Formula, Symmetry, System, Functional, Remark, Highest zone-center phonon frequency [cm-1], experiment
NbBiBa2O6, P4/mmm, -, SevenNet-l3i5 (machine-learned potential), without LO-TO splitting, 635, -
Ca3ZnO4, Pm-3m, -, MACE-MPA-0+D3(BJ) (machine-learned potential), without LO-TO splitting, 417, -
TiSiC2, P63mc, uniaxial strain ∥ [0001]: -1.5%, PBE, without LO-TO splitting, 801, -
Si, Ia-3, -1% (001) biaxial strain, PET-OMAD-S (machine-learned potential), without LO-TO splitting, 474, "unstrained Si (diamond, Fd-3m): highest zone-centre phonon = 15.56 THz (Raman spectroscopy)"
Al2NP, P3m1, -2% biaxial strain in the (0001) plane, PBEsol, without LO-TO splitting, 647, -
AlInO3, P63/mmc, -, PET-OMat-S (machine-learned potential), without LO-TO splitting, 743, -
ordered ZnSe0.5S0.5, P3m1, uniaxial strain ∥ [11-20]: -1%, PBEsol, without LO-TO splitting, 331, -
alpha-Sn, -, -, PET-OMat-S (machine-learned potential), without LO-TO splitting, 178, "Sn (diamond cubic (alpha-Sn), Fd-3m): highest zone-centre phonon = 198 cm⁻¹ (film, 300 K, Raman spectroscopy)"
Y3C2Br, P-3m1, -, optB88-vdW, without LO-TO splitting, 534, -
Ti2Ta3C3Si2, R3m, -, PET-OMAD-S (machine-learned potential), without LO-TO splitting, 675, -
LaHF, F-43m, at 12 GPa, MACE-MPA-0 (machine-learned potential), without LO-TO splitting, 745, -
cubic ReO3, -, -, optB88-vdW, without LO-TO splitting, 709, -
ordered Ga0.75Al0.25P, P3m1, -, MACE-MPA-0 (machine-learned potential), without LO-TO splitting, 421, -
PdCoSi2, Pmc21, -, PET-OMat-S (machine-learned potential), without LO-TO splitting, 405, -
Ni6PtFe, Cmcm, -, PET-OMat-S (machine-learned potential), without LO-TO splitting, 272, -
ordered AlP0.5As0.5, P-4m2, strained +3.6% in shear between [100] and [001], LDA, without LO-TO splitting, 425, -